First-principles data

Formula & Symmetry & System & Functional & Remark & Result & expt. \\
\hline
YCu$_{3}$Ga$_{2}$ & P6/mmm & Sn$_\text{Ga}$, on 1 of 12 sublattice sites & EV93 & - & electronic density of states near the Fermi level (within about 0.4 eV) 0.463 states/eV per atom & - \\
ordered Zn$_{0.2}$Hg$_{0.8}$Se$_{0.2}$Te$_{0.8}$ & P1 & - & vdW-DF-cx & doubtful: it includes the strain energy of another functional's geometry & formation energy -0.2 eV per atom & - \\
Pd$_{3}$Pt$_{2}$NiGe$_{3}$ & Pm & Si$_\text{Pt}$ (4-fold site), on 1 of 8 sublattice sites & TM & doubtful: it includes the strain energy of another functional's geometry & ΔE$_{sub}$ 2.1 eV & - \\
RbAuCl$_{4}$ & C2/c & - & M08-SO & - & calculated maximum gap around the Fermi energy 6.260 eV; calculated HOMO-LUMO gap 6.260 eV & optical gap = 2.37 eV (layered ABX4 type, monoclinic, powder absorption spectroscopy) \\
LaAuIn(001) surface & Pnma & film thickness 12.3 Å & HSE06 & - & calculated E$_{g}$ 0.0 eV & - \\
Hf$_{2}$ZrTaS$_{8}$ & P2/m & Bi$_\text{Hf}$ (site 1 of 2), on 1 of 4 sublattice sites & LDA & - & electronic density of states near the Fermi level (within about 0.4 eV) 0.366 states/eV per atom & - \\
CV2 & P-3m1 & Sn substituting for V, 1 in 18 & r2SCAN & - & ΔE$_{sub}$ 3.3 eV & - \\
La10Ge3As3 & P-62m & Si substituting for Ge, 1 in 6 & rev-vdW-DF2 & - & electronic density of states near the Fermi level (within about 0.4 eV) 0.952 states/eV per atom & - \\
Nb$_{2}$Mo$_{3}$S$_{7}$Se$_{3}$ & Cm & neutral S$_\text{Mo}$ (next to 4 S and 2 Se), 45 atoms/cell & GFN1-xTB (tight binding) & doubtful: it relaxed to a cell whose proportions differ from the given one's by over 8% & electronic density of states near the Fermi level (within about 0.4 eV) 0.510 states/eV per atom & - \\
Bi$_{5}$SbSe$_{3}$Te$_{6}$ & Cm & - & r2SCAN+D4 & - & harmonic mean of the directional hole effective masses 0.252 m₀ & - \\
Pt$_{5}$NiGe$_{4}$(010) surface & Amm2 & film thickness 6.9 Å & HSE06 & - & WF 4.9 eV & - \\
YAgAl(11$\bar{2}$0) surface & P$\bar{6}$m2 & film thickness 9.1 Å & r2SCAN+D3(BJ)-ATM & doubtful: the cells may differ in a second way, such as a distortion that only some of them made, so their differences needn't come from the stated change & WF 3.9 eV & - \\
IrRh & Pmmn & (110) surface, 4.4 Å film & r2SCAN & - & WF 5.4 eV & - \\
Y$_{3}$WO$_{7}$ & C222$_{1}$ & - & HSE06 & - & electronic density of states near the Fermi level (within about 0.4 eV) 0.166 states/eV per atom & - \\
delafossite YCuO2 & R-3m & Cd substituting for Cu, 1 in 7 & HSE06 & - & calculated maximum gap around the Fermi energy 1.702 eV; calculated HOMO-LUMO gap 0.646 eV; net spin magnetic moment per cell 1 μ_B; maximum local spin moment 0.218 μ_B & undoped YCuO2 (phase not stated): optical gap = 3.5 eV \\
MnSe & I$\bar{4}$m2 & neutral V$_\text{Se}$, selenium-rich, 32 atoms/cell & r2SCAN & - & energy of formation 4.1 eV & - \\
ordered Hf$_{0.5}$Zr$_{0.5}$Si(110) surface & P4/mmm & film thickness 13.3 Å & LDA (VWN) & doubtful & electronic density of states near the Fermi level (within about 0.2 eV) 0.314 states/eV per atom & - \\
W$_{4}$Mo$_{2}$C$_{3}$ & Cm & - & PBEsol & - & electronic density of states near the Fermi level (within about 0.2 eV) 0.588 states/eV per atom; shear modulus (VRH average) 172.5 GPa; E$_{VRH}$ 443.6 GPa; VRH Poisson's ratio 0.286; longitudinal sound velocity v$_{l}$ (polycrystalline) 6.306 km/s; isotropic aggregate V$_{S}$ 3.454 km/s & - \\
Au$_{4}$Zn(10$\bar{1}$1) surface & R$\bar{3}$m & film thickness 5.0 Å & HISS & - & WF 4.8 eV & - \\
Na2BeGeSe4 & I-4 & - & r2SCAN & - & elastic modulus C$_{11}$ 74.14 GPa; elastic modulus C$_{12}$ 26.05 GPa; elastic modulus C$_{13}$ 28.66 GPa; elastic modulus C$_{33}$ 31.60 GPa; elastic modulus C$_{44}$ 21.15 GPa & - \\
TiNi2Ga & P4/mmm & (110) surface, 6.4 Å film & r2SCAN & - & WF 4.5 eV & - \\
ordered LaAl$_{0.75}$Ga$_{0.25}$O$_{3}$ & P$\bar{1}$ & - & HISS & doubtful: the cell and its end members may not have kept one structure & energy relative to the composition-weighted average of LaGaO$_{3}$ and LaAlO$_{3}$ in their Pnma forms 4.277 meV atom⁻¹ & - \\
Sr$_{2}$AsI & R$\bar{3}$m & Bi$_\text{Sr}$, on 1 of 14 sublattice sites & MS-B86bl & - & net spin magnetic moment per cell 0.999 μ_B; maximum local spin moment 0.148 μ_B & - \\
KMnSbI6 & P312 & (11-20) surface, 3.8 Å film & PBEsol & doubtful: a label or description may not fit the structure that was computed & ionization potential 5.7 eV & - \\